GdNi4In (F-43m): calculated and measured properties

Net moment
- lab: 1.15 μB (saturation moment per atom, powder, 2 K, SQUID magnetometry)
- calculated, HISS: 1.506 μB/atom
- calculated, PBEsol+U: 1.161 μB/atom
- calculated, MGGAC: 1.09 μB/atom
- calculated, AM05+U: 1.161 μB/atom
- calculated, PBEsol+SOC: 1.152 μB/atom
- calculated, r2SCAN meta-GGA: 1.129 μB/atom
- calculated, DFT (PBEsol): 1.162 μB/atom
- calculated, r²SCAN-L: 1.171 μB/atom
- calculated, SCAN+rVV10: 1.138 μB/atom

Lattice constant a
- lab: 7.059 Å (MgCu4Sn type)
- lab: 7.072 Å (polycrystal, powder X-ray diffraction)
- lab: 7.087 Å (295 K, powder X-ray diffraction)
- calculated, DFT (PBEsol): 6.965 Å